BaIn$_2$BiSb (space group Pm, no. 6) by r2SCAN+rVV10 → V/N 34.0 A^3/atom
Ge$_2$ON$_2$ (space group Cc, no. 9) by r2SCAN → V/N 13.5 A^3/atom; vs experiment: Ge2ON2 (Cmc21): volume = 13.68 Å³/atom (diffraction)
TlCaCd$_4$O(OH)$_6$F$_5$ (space group Pm, no. 6) by r2SCAN+rVV10 → V/N 11.5 A^3/atom
AlSi6 (space group R-3m) by r2SCAN → V/N 21.5 A^3/atom
SrIr5Ge3 (space group P63/m) by r2SCAN → V/N 16.4 A^3/atom
Ta$_2$O$_5$(CO$_2$) (space group P$\bar{1}$, no. 2) by r2SCAN+rVV10 → V/N 14.2 A^3/atom
Heusler Co$_2$MnGa by r2SCAN → V/N 11.4 A^3/atom
Ni2Cu3Bi3 (space group P3) by r2SCAN+rVV10 → V/N 19.9 A^3/atom
Ni$_2$CuC$_2$ (space group P4/mbm, no. 127) by r2SCAN → V/N 9.0 A^3/atom
As$_2$Te$_2$Se (space group R$\bar{3}$m, no. 166) by r2SCAN+rVV10 → V/N 26.7 A^3/atom
TiW2O6 (space group Pnnm) by r2SCAN+U → V/N 11.2 A^3/atom
Mo3Al2C (space group P4132) by r2SCAN → V/N 13.4 A^3/atom
GeRu2O5 (space group Pmn21) by r2SCAN → V/N 10.2 A^3/atom
NbGa3B2 (space group P-1), no spin by r2SCAN → V/N 14.3 A^3/atom
B$_4$CN$_4$ (space group P$\bar{3}$m1, no. 164) by r2SCAN+rVV10 → V/N 8.8 A^3/atom
double perovskite Sr$_2$InSbO$_6$ by r2SCAN → V/N 13.4 A^3/atom